α-As2Se3: calculated and measured properties

Formation energy: measured: -102.5 kJ/mol, or -0.2125 eV/atom (formation enthalpy, monoclinic, 298.15 K) | calculated: PBE+D3(BJ) -0.09 eV/atom; r2SCAN+D3(BJ) -0.134 eV/atom; r2SCAN -0.141 eV/atom; r2SCAN+rVV10 -0.137 eV/atom; r2SCAN+D4 -0.138 eV/atom; the RPA on formation and cohesion (on r2SCAN's orbitals) -0.15 eV/atom
Density: measured: 4.85 g/cm³ (monoclinic, single crystal, 293 K) | calculated: r2SCAN 4.55 g/cm³; r2SCAN+rVV10 4.91 g/cm³; r2SCAN+D3(BJ) 4.908 g/cm³; r2SCAN+D4 4.83 g/cm³
Band gap: measured: 1.85 eV; 2.1 eV (crystalline); 1.8 eV; 1.99 eV (single crystal, 10 K, electroabsorption) | calculated: G0W0 with spin-orbit coupling 2.17 eV; r2SCAN+D4 1.58 eV; rVV10 1.02 eV; LDA 1.15 eV; HSE06 2.00 eV; HSE06+D3(BJ) 1.75 eV; RPBE+D3 1.34 eV; PBE+D3 1.28 eV; HSE12 2.32 eV; r2SCAN 1.75 eV; DD-r2SCANH with spin-orbit coupling 2.08 eV; HISS 2.30 eV; r2SCAN+rVV10 1.50 eV; GW (G0W0 from r2SCAN) 2.20 eV